Formula & Symmetry & Theory & Remark & Result & experiment \\
\hline
ScTeSe & P-1, triclinic & r2SCAN+rVV10 & - & volume 25.7 Å3/atom & - \\
GaNi4Fe3 & P4/mmm, tetragonal & r2SCAN & - & ΔHf -0.16 eV per atom & - \\
Au2CaSi(130) & P21/c, monoclinic & r2SCAN & - & surface energy per unit area 0.83 J/m² & - \\
AlRh5Ti2 & Pbam, orthorhombic & r2SCAN & - & ρλ product 17.9 10⁻¹⁶ Ω m²; best-axis resistivity scaling figure of merit ρ0 × λ 13.6 10⁻¹⁶ Ω m²; ρ × λ (worst-case axis) 36.7 10⁻¹⁶ Ω m²; current spin polarization (I_maj − I_min)/(I_maj + I_min) 0.00 % & - \\
Ta3HoO9 & P21/m, monoclinic & G₀W₀@r2SCAN & 4f levels left out & calculated difference between the direct and fundamental G0W0 band gaps without excitonic effects 0.12 eV & - \\
MgNb2O6 & C2/m & r2SCAN & - & calculated energy band gap 4.39 eV & MgNb2O6 (Pbcn): optical gap 4.2 eV (single crystal, 15 K, optical absorption edge) \\
MnMgO3 ilmenite & - & HSE06 & without LO-TO splitting & ω_max(Γ) 696 1/cm & - \\
Zr4BN3 & Pm-3m & r2SCAN+rVV10 & - & mass per unit volume 6.91 g/cm3; decomposition energy (negative if stable) 22 meV per atom; crystal binding energy relative to isolated atoms 7.30 eV per atom; DOS at EF 0.30 per eV per atom & - \\